DFT results

1. BaB2O4 (C2): HSE calculated smallest valence-to-conduction band separation at the same k-point 6.58 eV
2. orthorhombic Y<sub>2</sub>TiO<sub>5</sub> (No. 62): HSE calculated smallest valence-to-conduction band separation at the same k-point 5.40 eV, ρ<sub>calc</sub> 4.76 g cm⁻³, formation energy with respect to competing phases -29 meV/atom
3. CaGa2As2 (R-3m): HSE calculated smallest valence-to-conduction band separation at the same k-point 0.44 eV, ρ<sub>calc</sub> 4.73 g cm⁻³, formation energy with respect to competing phases -18 meV/atom; vs expt.: CaGa2As2 (trigonal): density = 4.793 g/cm³ (200 K, calculated from X-ray cell)
4. SrSc<sub>2</sub>Te<sub>4</sub> (No. 10): HSE calculated smallest valence-to-conduction band separation at the same k-point 0.93 eV
5. AlHSe (No. 156): HSE calculated smallest valence-to-conduction band separation at the same k-point 4.26 eV
6. KNaAu2Te2 (Ibam): HSE calculated smallest valence-to-conduction band separation at the same k-point 2.64 eV
7. Cs3Sn2Br9 (P63mc): HSE calculated smallest valence-to-conduction band separation at the same k-point 1.48 eV
8. Mg<sub>2</sub>P<sub>2</sub>Se<sub>6</sub> (No. 148): HSE calculated smallest valence-to-conduction band separation at the same k-point 3.01 eV
9. MoO(SeO<sub>3</sub>)<sub>2</sub> (No. 1): r²SCAN+rVV10 calculated smallest valence-to-conduction band separation at the same k-point 2.15 eV
10. KWO<sub>2</sub>N (No. 15): HSE calculated smallest valence-to-conduction band separation at the same k-point 4.33 eV
11. Y2Mg3P4 (P63mc): r²SCAN calculated smallest valence-to-conduction band separation at the same k-point 1.37 eV
12. Tl<sub>2</sub>Ag<sub>2</sub>SiS<sub>4</sub> (No. 72): r²SCAN calculated smallest valence-to-conduction band separation at the same k-point 1.95 eV
13. InPS<sub>4</sub> (No. 82): HSE calculated smallest valence-to-conduction band separation at the same k-point 3.60 eV; vs expt.: band gap = 3.44 eV
14. Al<sub>4</sub>Sb<sub>2</sub>O<sub>9</sub> (No. 147): HSE calculated smallest valence-to-conduction band separation at the same k-point 4.98 eV, calculated E<sub>g</sub>^SOC 4.29 eV
15. Ba<sub>2</sub>NCl (No. 166): HSE calculated smallest valence-to-conduction band separation at the same k-point 1.94 eV
16. Rb2NaInO3 (Cmme): HSE calculated smallest valence-to-conduction band separation at the same k-point 3.23 eV, ρ<sub>calc</sub> 4.33 g cm⁻³, formation energy with respect to competing phases 22 meV/atom
17. GeCl<sub>2</sub> (No. 62): HSE calculated smallest valence-to-conduction band separation at the same k-point 3.98 eV
18. KBeB3N4 (Pmc21): r²SCAN calculated smallest valence-to-conduction band separation at the same k-point 2.77 eV
19. BiGaSe3 (C2/m): HSE calculated smallest valence-to-conduction band separation at the same k-point 1.24 eV, calculated E<sub>g</sub>^SOC 0.81 eV
20. Na<sub>2</sub>SnSb<sub>2</sub> (No. 122): HSE calculated smallest valence-to-conduction band separation at the same k-point 1.22 eV
21. Cs<sub>3</sub>AgO (No. 194): HSE calculated smallest valence-to-conduction band separation at the same k-point 2.22 eV, ρ<sub>calc</sub> 3.93 g cm⁻³, formation energy with respect to competing phases 19 meV/atom
22. half-Heusler ZrPtSn: r²SCAN+rVV10 calculated smallest valence-to-conduction band separation at the same k-point 1.88 eV
23. NaCaSb (No. 62): HSE calculated smallest valence-to-conduction band separation at the same k-point 1.78 eV
24. orthorhombic GeSe: HSE calculated smallest valence-to-conduction band separation at the same k-point 0.33 eV; vs expt.: smallest direct gap = 1.21 eV (orthorhombic layered, 300 K, photoreflectance)
25. Dion–Jacobson layered perovskite CsBa<sub>2</sub>Ta<sub>3</sub>O<sub>10</sub>: HSE calculated smallest valence-to-conduction band separation at the same k-point 3.86 eV, ρ<sub>calc</sub> 7.36 g cm⁻³, formation energy with respect to competing phases -4 meV/atom
26. GaSeBr (No. 160): HSE06+D3 calculated smallest valence-to-conduction band separation at the same k-point 2.72 eV, ρ<sub>calc</sub> 4.77 g cm⁻³; vs expt.: GaSeBr (phase not stated): density = 3.96 g/cm³
27. BaGaSbO (No. 31), spin-restricted: r²SCAN calculated smallest valence-to-conduction band separation at the same k-point 1.29 eV
28. Rb2UZrO6 (P4mm): HSE calculated smallest valence-to-conduction band separation at the same k-point 3.58 eV, calculated E<sub>g</sub>^SOC 3.26 eV
29. KICl2 (R-3m): HSE calculated smallest valence-to-conduction band separation at the same k-point 3.53 eV
30. KSbP<sub>2</sub>S<sub>6</sub> (No. 19): HSE calculated smallest valence-to-conduction band separation at the same k-point 3.24 eV; vs expt.: KSbP2S6 (P21): optical gap = 2.9 eV (give or take 0.1, at room temperature, by diffuse reflectance, on a powder)
31. KAg2P (P4/nmm): HSE calculated smallest valence-to-conduction band separation at the same k-point 1.23 eV
32. HgInGaSe<sub>2</sub> (No. 31): HSE calculated smallest valence-to-conduction band separation at the same k-point 1.45 eV